DFT results

According to vdW-DF-cx, a (10-10) film of Sr (about 11 Å thick) has a computed band gap of 0.0 eV. According to PET-MAD-S 1.6 (machine-learned potential), a neutral Y vacancy in rock-salt YSb [Fm-3m] (32-atom cell, Y-rich) has a formation energy of 4.4 eV. According to PBEsol, In2Ga3AlAsP5 [Cm] has a volume of 22 Å³/atom. At the r2SCAN+rVV10 level, PtCu3(010) [C2/m] (6.8 Å thick film) shows a work function of 4.6 eV. According to LDA, a sheet of HfTe2 [P-3m1] (3 layers) has a density of states within about 0.2 eV of the Fermi level of 0.293 states/eV per atom. At the RPBE level, a neutral O interstitial in CSi3 [Pm] (24-atom cell, C-rich) (remark: doubtful: it includes the strain energy of another functional's geometry) shows a formation energy of -2.6 eV. At the PBEsol level, CoCu2(110) [Fm-3m] (7.8 Å thick film) shows a net magnetic moment of 0.7 μB/atom. According to MS2, Nb2W3C2N3 [P3m1] (remark: doubtful: it includes the strain energy of another functional's geometry) has a formation energy of -0.5 eV/atom. At the MACE-MPA-0 (machine-learned potential) level, TaMoN2 [Imm2] shows a formation energy of -0.7 eV/atom. At the PBE level, the (11-20) surface of SnC [P3m1] (7.2 Å film) shows a mean distance to the nearest neighbour of 1.906 Å, a distance between the film's outermost nuclei of 6.069 Å and a shortest distance between two atoms of 1.294 Å. According to PBE, Cr2NCl [P3m1] (remark: doubtful) has a density of states within about 0.2 eV of the Fermi level of 1.095 states/eV per atom and a mean Fermi velocity of 1.443 10⁵ m/s. According to PBEsol, NbN [Amm2] (with -1.2% equibiaxial strain applied parallel to (10-10)) has a density of states within about 0.4 eV of the Fermi level of 0.134 states/eV per atom. According to PBEsol, CoCuAl(110) [I4mm] (8.0 Å thick film) has a work function of 4.8 eV. At the r2SCAN+SOC level, bcc Sb (remark: doubtful) shows a density of states within about 0.4 eV of the Fermi level of 0.599 states/eV per atom. At the WC level, LaRh2As2(100) [P4/nmm] (8.7 Å thick film) shows a density of states within about 0.2 eV of the Fermi level of 0.535 states/eV per atom. At the PBEsol+D3 level, the (010) surface of orthorhombic CsPbBr3 [Pnma] (7.0 Å film) shows an electron affinity of 3.0 eV. According to r2SCAN, Ag2CuSn [Pmn21] has a density of states within about 0.2 eV of the Fermi level of 0.260 states/eV per atom. At the r2SCAN level, NbO2 [I4_1/a] shows a computed widest gap near the Fermi level of 1.751 eV and a computed gap between filled and empty levels of 0.434 eV. In the lab, NbO2 (distorted rutile, body-centred tetragonal, I41/a) shows a band gap of 0.85 eV (film, optical absorption). At the PBEsol level, TaMo2 [Cmcm] shows a volume of 16 Å³/atom. At the PBE level, Fe3Co3Si2 [R3m] shows a density of states within about 0.4 eV of the Fermi level of 0.507 states/eV per atom, a spin polarisation near the Fermi level of -10.66 % and a largest spin moment on one atom of 2.806 μB. According to PBEsol, ordered In0.5Al0.5Sb [P-4m2] has a bulk modulus of 48 GPa. At the PBE level, cubic ZnSe(110) (6.0 Å thick film) (remark: doubtful: it includes the strain energy of another functional's geometry) shows a surface energy of 0.4 J/m2. Experimentally, the (110) surface of ZnSe (F-43m) has a surface energy of 0.6 J/m² ((110) face, fracture energy, fracture experiments). According to LDA, the (100) surface of Cu2Sb-type MnAlGe [P4/nmm] (5.8 Å film) has a density of states within about 0.2 eV of the Fermi level of 0.832 states/eV per atom, a spin polarisation near the Fermi level of -26.40 % and a largest spin moment on one atom of 2.960 μB. According to r2SCAN+D3(BJ), α-AuSe [C2/m] has a density of states within about 0.4 eV of the Fermi level of 0.123 states/eV per atom.